We ran rVV10 on an isolated sheet of Sn2Pt2SSe7 (Cm, #8) (1 layer) (remark: doubtful) and found that its electron affinity is 4.91 eV.

We ran r2SCAN+rVV10 on a neutral Se-on-Pd antisite (site 2 of 2) in PtPd3Se8 (C2/m) (36-atom cell, from the pure elements) (remark: doubtful: the cell, or its vacuum, may be too small for this result) and found that its E_form is 1.46 eV.

We ran PBEsol on Mn4Co5Pd (P4/mmm, #123) and found that its volume is 11.3 Å3/atom.

We ran r2SCAN on Al substituting for Ge in CdGePAs (C2) (1 in 10) and found that its lattice constant a is 8.281 Å, its length of lattice vector b is 11.10 Å, its cell parameter along the c axis is 5.812 Å, its mean dopant-site bond length (CN = 4) is 2.402 Å and its change in average atomic volume is -0.026 %.

When Au7CdAg2 (C2/m, #12) is calculated with PBEsol, the formation energy from the elements is -0.09 eV/atom.

When the (100) surface of SrMgZnGe2 (I-4m2) (6.6 Å film) is calculated with r2SCAN, the calculated bandgap energy is 0.00 eV.

When a Ga-on-Si substitution in chalcopyrite ZnSiAs2 (1 in 8) is calculated with HSE06, the calculated largest energy gap near the Fermi level is 1.811 eV and the calculated gap between the highest occupied and lowest unoccupied levels is 0.000 eV. In experiments on undoped ZnSiAs2 (I-42d), the band gap is 1.7 eV.

We ran HSE06 on the (0 1 0) surface plane of La3Rh2In3 (C2/m, #12) (4.8 Å film) (remark: doubtful: it includes the strain energy of another functional's geometry) and found that its surface formation energy is 1.07 J/m^2.